At the DFT (PBEsol) level, W2C (P-31m) shows a cell volume per atom of 12.4 Å^3/atom.

At the DFT-LDA level, ZrTiNi2Si2 (R3m) shows a calculated direct band gap of 0.930 eV.

According to DFT (PBEsol), Cs2CaClI3 (Immm) has a G<sub>H</sub> of 5.71 GPa, a Hill-averaged Young's modulus of 15.14 GPa, a polycrystalline Poisson's ratio ν (Hill average) of 0.326, a polycrystalline longitudinal sound velocity of 2.399 km s⁻¹ and a S-wave velocity of the polycrystalline material of 1.218 km s⁻¹.

At the HSE06 hybrid DFT level, Au2ZnGa3 (P-4m2) shows a density of states N(E) averaged over approximately E<sub>F</sub> ± 0.4 eV of 0.297 states/eV per atom.

According to PET-OMAD-S (machine-learned potential), Li3 O4 P1 (Pnma, orthorhombic) (biaxially strained by +2% in the (010) plane) has a cell volume per atom of 10.1 Å^3/atom. Experiment gives unstrained Li3 O4 P1 (Pnma) a volume of 9.89 Å³/atom (diffraction).

At the LMBJ level, As1 O6 Pb1 Sb1 (P312, trigonal) shows an electron band mass of 0.45 m_e.

At the HSE06 hybrid DFT level, Hg3 S6 Te2 Zn5 (P3m1, trigonal) (uniaxial [0001] strain of -1%) shows a calculated bandgap of 0.68 eV.

According to DFT (PBEsol), Bi1 La4 Mg4 O2 P3 (Amm2, orthorhombic) has a density of states N(E) averaged over approximately E<sub>F</sub> ± 0.4 eV of 0.468 states/eV per atom, a G<sub>H</sub> of 51.83 GPa, a Hill-averaged Young's modulus of 128.7 GPa, a polycrystalline Poisson's ratio ν (Hill average) of 0.241, a polycrystalline longitudinal sound velocity of 5.117 km s⁻¹ and a S-wave velocity of the polycrystalline material of 2.989 km s⁻¹.